At the PBE+D3(BJ) level, BiSbTe4 [P-6m2] shows a formation energy from the elements of 0.05 eV per atom.
At the DFT-r2SCAN level, Hg4SSe3 [P3m1] (remark: doubtful) shows a volume per atom of 28.8 Å³/atom.
At the DFT-PBEsol level, RuRh intermetallic [R-3m] (-2.25% biaxial strain in the (11-20) plane) (remark: doubtful: the average over energy may be far from the value at the Fermi level itself, and can even change the other way) shows a density of electronic states g(E) within roughly 0.2 eV on either side of the Fermi level of 1.010 states/eV per atom.
At the DFT-PBE level, the tantalum niobium nitride TaNbN2 [C2/m] (at 3 GPa) shows a density of electronic states g(E) within roughly 0.2 eV on either side of the Fermi level of 0.363 states/eV per atom.
At the DFT-PBE level, Mg4ZnO5 [I4/m] shows a volume per atom of 9.7 Å³/atom.
According to DFT-PBEsol, the cobalt iridium silicide Co3IrSi8 [Cmmm] (at 4 GPa) has a calculated band gap of 0.00 eV.
At the MACE-MPA-0 (machine-learned potential) level, Hg2AsCl [P3m1] (on the lattice of Cd2AsCl) (remark: without LO-TO splitting) shows an ω_max(Γ) of 186 1/cm.
At the DFT-PBE level, AlCu [Fd-3m] shows a volume per atom of 13.8 Å³/atom. In the lab, AlCu (C2/m) shows a volume of 14.03 Å³/atom (diffraction).
At the DFT-PBEsol level, an isolated sheet of VSSe (-0.5% biaxial strain in its plane) shows a magnetic moment per atom of 0.09 Bohr magnetons per atom.
At the PBE+D3(BJ) level, rock-salt carborundum shows a density of electronic states g(E) within roughly 0.2 eV on either side of the Fermi level of 0.134 states/eV per atom and a relative energy vs. the P63mc polymorph of 665.9 meV atom⁻¹.
According to SCAN, WReS2Se2 [P-6m2] (at 6 GPa) has a spin polarization around the Fermi energy of 22.87 % and a largest single-site spin moment (m_max) of 0.535 μ_B.
At the DFT-r2SCAN level, Cu3Mn2VO6 [Cm] shows a magnetic moment per atom of 0.00 Bohr magnetons per atom.
At the GLLB-SC level, tricalcium diphosphide [P-3m1] (+1% uniaxial strain along [11-20]) shows an electron effective mass of 0.55 m_e.
According to PET-OMat-S+D3(BJ) (machine-learned potential), the sodium cobalt gallium oxide Na2CoGaO4 [C2/m] (+1.6% uniaxial strain along [010]) (remark: without LO-TO splitting) has an ω_max(Γ) of 558 1/cm.
According to PBE+U, Gd4Os7Ge6 [Im-3m] has a formation energy from the elements of -0.35 eV per atom.
According to MACE-MPA-0 (machine-learned potential), CsSnI2Br [Imma] (C2/m order) has a formation energy from the elements of -1.20 eV per atom.
At the DFT-PBE level, the indium gallium aluminum oxide In2GaAlO6 [Cm] (-2% uniaxial strain along [010]) shows a hole conductivity effective mass (directional harmonic mean) of 2.945 m_e.
At the WC level, the indium bismuth sulfide InBiS2 [P3m1] (at 1.5 GPa) shows a calculated band gap of 0.66 eV.
At the DFT (LDA) level, a sheet of VTe2 (on the lattice of CrTe2) shows an E_vac − EF of 4.96 eV.
At the DFT (LDA) level, the calcium mercury antimonide Ca2HgSb [Fm-3m] (+2% biaxial strain in the (111) plane) (remark: doubtful) shows a strain energy of 5.619 meV atom⁻¹.
According to PBE+U, the titanium thallium nickel oxide Ti3TlNi4O12 [R-3] has a cell parameter a of 10.89 Å and a unit cell dimension c of 6.153 Å.
According to AM05, the titanium tungsten germanide TiWGe [P-62m] has a density of electronic states g(E) within roughly 0.2 eV on either side of the Fermi level of 0.885 states/eV per atom.
At the DFT-r2SCAN level, Au4SnSb [R3] (at 6 GPa) shows a volume per atom of 19.7 Å³/atom.
According to DFT-PBEsol, an isolated sheet of MgNiClBr3 has a formation energy from the elements of -1.12 eV per atom.